DFT results

## β-Ga2O3 (C2/m), at 5 GPa
PET-OMat-S (machine-learned potential) results
volume: 10.7 Å³ per atom
experiment: Ga2O3 (C2/m) at ambient pressure: volume = 10.44 Å³/atom (273 K, diffraction)

## Ga3AlN4 (R3m), +0.8% uniaxial strain along [11-20]
hybrid DFT (HSE06) results
theoretical bandgap energy: 3.40 eV
experiment: Al0.25Ga0.75N (alloy): optical gap = 4.2 eV (film, nanostructure, 10 K, approximate absorption edge, waveguide layer in GaN quantum dot heterostructure, photoluminescence excitation)

## tetragonal CuAg2Sn (I4/mmm, tetragonal)
DFT (PBEsol) results
bulk modulus B: 107 GPa

## orthorhombic Ti6TeSe3 (Amm2, orthorhombic)
r2SCAN+rVV10 results
remark: without LO-TO splitting
highest Γ-point phonon frequency: 335 1/cm

## Pt3Al (I4/mcm)
DFT (r2SCAN) results
E_form: -0.73 eV per atom
experiment: Pt3Al (P4/mbm): formation enthalpy = -280 kJ/mol (quoted from the de Boer 1988 and Pretorius 1991 compilations)

## tetragonal TiZnBi (I4/mmm, tetragonal), +5.4% shear strain between [110] and [001]
hybrid DFT (HSE06) results
lowest optical-branch frequency at the BZ center (negative for an imaginary mode): 67.43 1/cm

## monoclinic MgCd3TeS3 (Cm, monoclinic)
DFT (PBEsol) results
remark: doubtful
εs: 9.6

## Al3Ga5Si4O20 (P1)
DFT (r2SCAN) results
⟨ε∞⟩: 2.892
long-wavelength refractive index n∞ averaged over polarisation directions: 1.701

## monoclinic W2V2CN3 (Pm, monoclinic)
HISS results
theoretical bandgap energy: 0.00 eV

## triclinic MgHgSn2As3P (P1, triclinic)
PET-OMAD-S+D3(BJ) (machine-learned potential) results
lowest optical-branch frequency at the BZ center (negative for an imaginary mode): 32.93 1/cm

## Zr6AlN (R-3)
DFT (PBEsol) results
volume: 19.3 Å³ per atom

## YHfSbO6 (P312)
SevenNet-0+D3(BJ) (machine-learned potential) results
remark: without LO-TO splitting
highest Γ-point phonon frequency: 648 1/cm

## trigonal AuSnAs (P3m1, trigonal)
RPA@r2SCAN results
E_form: 0.02 eV per atom

## BaGeS2 (Pm)
DFT (PBEsol) results
shear modulus (VRH average): 24.31 GPa
Young's modulus (Voigt–Reuss–Hill average): 61.57 GPa
Poisson's ratio (Hill): 0.267
polycrystalline longitudinal sound velocity: 4.128 km s⁻¹
transverse elastic wave velocity in the polycrystal: 2.329 km s⁻¹

## orthorhombic Mg2SiO4 (Cmc21, orthorhombic), +2.4% biaxial strain in the (001) plane
MS0 results
strain energy Es: 10.09 meV per atom
mean biaxial stress (tension positive): 7.581 GPa

## triclinic Na3LiH4S4 (P1, triclinic)
DFT (PBEsol) results
remark: doubtful
harmonic mean of the directional hole effective masses: 1.636 m0